Simulation summary

| Compound | Symmetry | Case | Functional | Remark | Result | measured |
|---|---|---|---|---|---|---|
| Fe2RuTe3Se3 | P212121, orthorhombic | - | r2SCAN+rVV10 with the gap of HSE06, with independent particles | - | film's extinction coefficient k at 365 nm 2.15; film's refractive index n at 365 nm 4.35 | - |
| As2TeSe2 | R-3m | - | r2SCAN meta-GGA | - | electronic permittivity by r2SCAN 37.23 | - |
| IO2F | Pca21, orthorhombic | - | r2SCAN+D4 | - | volume 16.2 Å³ per atom | - |
| CsInTe2 | I4/mcm, tetragonal | - | r2SCAN+rVV10 | - | volume 39.0 Å³ per atom | CsInTe2 (C2/c): volume = 42.56 Å³/atom (293 K, diffraction) |
| ScAl2C2 | P-3m1, trigonal | - | r2SCAN+D4 | - | volume 11.5 Å³ per atom | - |
| MgNi3O7 | P-1, triclinic | - | r2SCAN meta-GGA | - | lattice thermal conductivity along a at 300 K by the Boltzmann equation in r2SCAN 34.88 W/(m K); lattice thermal conductivity along b at 300 K by the Boltzmann equation in r2SCAN 37.45 W/(m K); lattice thermal conductivity along c at 300 K by the Boltzmann equation in r2SCAN 12.54 W/(m K); free path beyond which half of the heat is carried at 300 K by the Boltzmann equation in r2SCAN 57.0 nm; mean lattice thermal conductivity with one isotope of each element at 300 K by the Boltzmann equation in r2SCAN 25.50 W/(m K); share of the heat-carrying phonons' scattering that is by four-phonon collisions at 300 K by the Boltzmann equation in r2SCAN 5.6 % | - |
| Zn2Mn2GeO8 | C2/m, monoclinic | temperature: 300 | Boltzmann equation in r2SCAN | - | mean width of the phonons, as a share of their frequency, in r2SCAN at 300 K 1.7 %; share of the lattice thermal conductivity that is tunnelling between modes at 300 K by the Boltzmann equation in r2SCAN 3.13 % | - |
| Dy3NiGe2 | Pnma, orthorhombic | - | r2SCAN, from the optical spectrum | - | plasma energy of the free electrons 1.44 eV | - |
| Mg2Mo3O8 | P63mc | - | r2SCAN+U | - | net magnetic moment 0.00 μB per atom | - |
| CaTe2 | Pa-3, cubic | temperature: 600, bands: hse06, doping: 21 | Boltzmann transport at a constant relaxation time (r2SCAN's bands fitted to HSE06's, with spin-orbit coupling) | - | Seebeck coefficient with 10²¹ electrons per cm³ at 600 K from the bands alone -203 μV/K; conductivity mass with 10²¹ electrons per cm³ at 600 K 5.50 mₑ; complexity factor with 10²¹ electrons per cm³ at 600 K 0.8; peak power factor with electrons at 600 K for 10 fs 21.0 μW/(cm K²); peak power factor with electrons at 600 K for 10 fs along the best axis 21.0 μW/(cm K²); ratio of the best axis's peak power factor with electrons at 600 K to the worst axis's at that doping 1.0 | - |
| Tl4CdNb2O8 | C2, monoclinic | - | an independent-particle absorption spectrum (r2SCAN, shifted to HSE06's gap) | - | theoretical height of the onset of absorption above the band gap 0.11 eV; birefringence at 589 nm 0.142; refractive index at 589 nm 2.16 | - |
| Mg3VO4 | Pm-3m, cubic | start: r²SCAN | DFT (r2SCAN) | - | band gap of the r2SCAN run from which G0W0 starts 1.68 eV | - |
| AgCuF5 | C2/c | - | r2SCAN meta-GGA | - | net magnetic moment 0.00 μB per atom | - |
| WBSe2S | P3m1, trigonal | carriers: holes | PBEsol, with the gap widened to HSE06's | - | electronic permittivity with the gap widened to HSE06's 10.1; static permittivity with the gap widened to HSE06's 10.3 | - |
| RuSi2 | Cmce, orthorhombic | - | r2SCAN meta-GGA | - | shear modulus 123 GPa; Young's modulus 306 GPa | - |
| antifluorite Be2B | - | - | DFT (PBEsol) | - | density 2.03 g/cm³; energy above competing phases 97 meV/atom; states at Fermi level 0.25 per eV per atom | density = 1.89 g/cm³ (cubic) |
| Ba2Se3 | I41md, tetragonal | - | r2SCAN+rVV10 | - | shear modulus 17 GPa; Young's modulus 45 GPa | - |
| Sr2BiF2 | I4/mmm | - | r2SCAN+rVV10 | - | shear modulus 24 GPa; Young's modulus 62 GPa | - |
| BeSnP2 | I-42d | (111) surface | r2SCAN meta-GGA | may be polar | surface energy 1.12 J/m² | - |
| ZrW2O8 | P213, cubic | - | r2SCAN meta-GGA | - | static dielectric constant 11.5 | - |
| Sc7ZrO4 | R3m | - | DFT (PBEsol) | - | bulk modulus 113 GPa | - |
| MnCo3 | Fm-3m | - | r2SCAN meta-GGA | - | net magnetic moment 2.27 μB per atom | Co0.75Mn0.25 (alloy, Fm-3m): saturation moment per atom = 0.5 μB (magnetisation) |
| (100) CuGaSi2As4 surface | I-4, tetragonal | - | r2SCAN meta-GGA | - | surface energy 0.88 J/m² | - |
| FeV3O8 | Amm2, orthorhombic | - | HSE06, on the structure from r2SCAN+U | - | electronic permittivity 6.39 | - |